First-principles data

Crystal, Symmetry, Case, Theory, Remark, Result, expt.
trigonal titanium sulfide (TiS2), "P-3m1, No. 164", -, optB88-vdW, -, lowest optical phonon at the zone centre (negative if imaginary) 127.6 cm⁻¹, -
RbKCl2, P4/mmm, -2.4% uniaxial strain along [001], PBE, -, static dielectric constant 8.8, -
orthorhombic hafnium zirconium sulfide (Hf2ZrS6), "Immm, No. 71", -, r2SCAN, doubtful: it includes the strain energy of another functional's geometry, formation energy -1.47 eV per atom, -
tetragonal ordered SrHf0.5Ti0.5O3, "I4/m, No. 87", -1.5% biaxial strain parallel to (001), PBEsol, doubtful, hole mass (harmonic mean over directions) 1.963 m_e, -
tetragonal Ag-Pb compound AgPb3, "I4/mmm, No. 139", +1.5% biaxial strain parallel to (100), PBE, -, calculated band gap 0.00 eV, -
3C-SiC, -, +2% biaxial strain parallel to (001), PBEsol, -, volume 10.6 Å³ per atom, unstrained SiC (F-43m): volume 10.35 Å³/atom (diffraction)
monoclinic strontium palladium chromium oxide (Sr3PdCrO6), "C2/c, No. 15", -, PBE+U, -, net magnetic moment 0.00 μB per atom, -
tetragonal ScSbO4, "P-4m2, No. 115", -, PBE, -, density of states within about 0.2 eV of the Fermi level 0.023 states/eV per atom, -
monoclinic ordered Ta2.5Nb0.5CN2, "Cm, No. 8", +1.5% [001] uniaxial strain, PET-OMat-S (machine-learned potential), -, volume 11.8 Å³ per atom, -
hexagonal indium scandium oxide (InScO3), "P63/mmc, No. 194", constrained to the InGaO3 lattice, MACE-MPA-0+D3(BJ) (machine-learned potential), without LO-TO splitting, highest zone-center phonon frequency 685 cm⁻¹, -
rock-salt PbSe, "Fm-3m, No. 225", -, GW (G₀W₀@PBE), -, calculated band gap 0.78 eV, band gap 0.27 eV (halite)
cubic cesium ruthenium chloride (Cs2RuCl6), "Fm-3m, No. 225", -, TPSS, -, calculated band gap 0.00 eV, -
theta-CuGa2, "P4/mmm, No. 123", +4.5% biaxial strain parallel to (001), PBEsol, -, volume 16.0 Å³ per atom, unstrained CuGa2 (P4/mmm): volume 15.59 Å³/atom (diffraction)
SmOCl, P4/nmm, -, PBEsol, -, volume 17.2 Å³ per atom, volume 17.76 Å³/atom (diffraction)
GaN, -, sheet, r2SCAN, -, electron affinity 3.04 eV, -
orthorhombic Sr-Ga-In compound SrGa2In2, "Imm2, No. 44", -0.8% biaxial strain parallel to (010), PBE, -, "density of states within about 0.2 eV of the Fermi level 0.314 states/eV per atom; energy relative to the unstrained cell 0.712 meV/atom; mean in-plane stress, positive in tension -0.491 GPa", -
cubic barium copper indium hydride (BaCuInH6), "F-43m, No. 216", -, PBEsol, -, density of states within about 0.2 eV of the Fermi level 0.131 states/eV per atom, -
orthorhombic ordered Hf0.25Zr0.75O2, "C222, No. 21", -, r2SCAN+D3(BJ)-ATM, doubtful, hole mass (harmonic mean over directions) 1.172 m_e, -
rhombohedral rhodium platinum boride (Rh5PtB6), "R32, No. 155", -1% biaxial strain parallel to (0001), MACE-MPA-0 (machine-learned potential), -, "energy relative to the unstrained cell 2.143 meV/atom; mean in-plane stress, positive in tension -3.350 GPa", -
Zn2SeTe, P-4m2, -, PBEsol, doubtful, static dielectric constant 11.4, -
cubic ordered Zn0.25Cd0.75Te, "P-43m, No. 215", "uniaxial [110] strain of -3.6%, laterally clamped", bond-order (force field), -, lowest optical phonon at the zone centre (negative if imaginary) 68.24 cm⁻¹, -
triclinic Li4TeO5, "P-1, No. 2", -, PBE, -, hole mass (harmonic mean over directions) 2.460 m_e, -
rock-salt InSe, "Fm-3m, No. 225", -, LDA, -, density of states within about 0.2 eV of the Fermi level 0.516 states/eV per atom; mean Fermi velocity 8.234 10⁵ m/s, -
hexagonal sodium samarium nickel silicide (NaSmNi4Si2), "P-6m2, No. 187", -, PBEsol, -, net magnetic moment 0.72 μB per atom, -
tetragonal zinc aluminum sulfide (ZnAl2S4), "I-4, No. 82", -, PBE+D3, -, formation energy -1.17 eV per atom, -
Ti2NiSi6, Immm, -, PBE, -, density 3.860 g/cm³; mean distance to the nearest neighbour 2.478 Å; lattice constant a 3.497 Å; lattice constant b 7.355 Å; lattice constant c 10.80 Å; mean distance from the Ti site to its 8 nearest neighbours 2.629 Å, -
orthorhombic Ca-Zr-Mn-Co compound CaZrMn2Co2, "Imm2, No. 44", +2% biaxial strain parallel to (001), PBEsol, -, volume 14.6 Å³ per atom, -
Sr2RuNbO6, P4/mmm, -, PW91, -, density of states within about 0.2 eV of the Fermi level 0.237 states/eV per atom; spin polarisation near the Fermi level -47.25 %; largest spin moment on one atom 0.879 μB, -
WMo3S3Se5, Pm, -, vdW-DF, -, volume 21.9 Å³ per atom, -
4H-Si, -, -, B3LYP, -, calculated band gap 1.83 eV, "Si (cubic, Fd-3m): band gap 1.12 eV (298 K)"
Ga4Te3S, P3m1, -2% biaxial strain in the (0001) plane, PBE+D3(BJ), -, lattice constant a 3.895 Å; lattice constant c 16.45 Å; density 5.333 g/cm³; mean distance to the nearest neighbour 2.508 Å; shortest distance from Te to its first shell of neighbours 2.628 Å; longest distance from Te to its first shell of neighbours 2.634 Å, -
indium sulfide (InS), -, "sheet, strained +1% along both in-plane axes", PBE, -, ionization potential 5.75 eV, -